Calculated properties

## BiSbSeTe2 [R3m], sheet, 2 layers
PBE0@PBE results
computed Eg^dir: 1.211 eV

## NaH [No. 225], (001)-oriented surface, thickness t = 21.6 Å
HSE06@PBE results
EA: 0.82 eV

## SiO₂, (0001) surface slab, thickness ~7 Å, Se replacing the outermost O atoms
PBEsol+D3(BJ) results
E_vac − E_VBM: 6.43 eV

## WAsI [Pm], Nb substituting for W (next to 1 As, 5 I and 2 W), 25% Nb
r2SCAN+D3(BJ) results
unit-cell parameter a: 6.278 Å
unit cell dimension b: 3.476 Å
c: 13.34 Å
average bond length at the dopant site (8 nearest neighbors): 2.838 Å
volumetric strain based on volume per atom: 2.933 %

## Heusler LiPd₂Ga, (110)-oriented surface, thickness t = 6.3 Å
LDA results
remark: doubtful: it includes the strain energy of another functional's geometry
surface energy σ: 1.45 J m⁻²

## ScGe₂SbTe₅ [No. 156], neutral interstitial oxygen (Oᵢ), 36-atom simulation cell, with respect to the elemental phases
rVV10 results
ΔEf: -2.14 eV

## MgHgZnS3 [P3m1]
PET-MAD-S 1.6 (machine-learned potential) results
atomic volume: 22.7 Å^3/atom

## Au₂In₄Ag₃Sn [No. 38]
PBEsol results
atomic volume: 20.5 Å^3/atom

## 3R-MoSe2 [R3m], sheet, 1 layer
LDA results
cleavage energy: 0.21 J m⁻²

## paraelectric LiNbO₃
WC results
E_form: -2.75 eV per atom
lab value: LiNbO3 (rhombohedral, R3c): formation enthalpy -1342 kJ/mol (powder, 298 K, oxide melt solution calorimetry with thermochemical cycle)

## AlCu [No. 123], (110)-oriented surface, thickness t = 11.8 Å
PW91 results
remark: doubtful: it includes the strain energy of another functional's geometry
surface energy σ: 1.01 J m⁻²

## Sn₃PbSe₂S₂ [No. 123]
vdW-DF2 results
E_form: -0.64 eV per atom

## Na4TeSeO6 [P3]
PBEsol results
remark: doubtful
hole conductivity effective mass (directional harmonic mean): 4.771 m0

## Ba₂SrHf₂TiO₉ [No. 65]
MACE-MPA-0 (machine-learned potential) results
B0: 163 GPa

## C49-TiSi₂, (001)-oriented surface, thickness t = 3.6 Å
PBEsol results
work function: 4.36 eV
lab value: TiSi2 (Fddd): work function 3.95 eV

## GaAl2NAs2 [Imm2], (100) surface, 7.6 Å film
PBE results
surface energy σ: 0.55 J m⁻²